DFT results

Measurements on MoO2 (P21/c) find a volume of 10.96 Å³/atom (diffraction). When molybdenum(IV) oxide [P63/mmc] is calculated with r2SCAN+D4, the V/N is 11.3 Å3/atom.
When phosphorus(III) fluoride [Pnma] is calculated with HSEsol, the V/N is 24.0 Å3/atom.
We ran r2SCAN+rVV10 on tungsten sulfide selenide [P-3m1] and found that its V/N is 19.3 Å3/atom.
When PtTe4 [C2/m] is calculated with r2SCAN+rVV10, the V/N is 26.6 Å3/atom.
We ran PBEsol on Zr4N3 [P63/mmc] and found that its V/N is 13.6 Å3/atom.
Experiment gives SnO (P4/nmm) a volume of 17.46 Å³/atom (diffraction). When tin(II) oxide [R-3] is calculated with r2SCAN, the V/N is 21.7 Å3/atom.
We ran HSE06 on LaS4Sb [I41/a] and found that its V/N is 25.1 Å3/atom.
Experimentally, WO3 (P21/c) has a volume of 13.22 Å³/atom (diffraction). When tungstia [Aea2] is calculated with HSE06, the V/N is 14.0 Å3/atom.
We ran r2SCAN on B4MgN2OSc4 [R3m] and found that its V/N is 10.9 Å3/atom.
When Bi2O4Sr [C2/m] is calculated with HSE06, the V/N is 20.2 Å3/atom.
We ran HSE06 on AlScSe3 [R3m] and found that its V/N is 25.5 Å3/atom.
When AlMgS7Sm3 [P63] is calculated with HSE06, the V/N is 21.6 Å3/atom.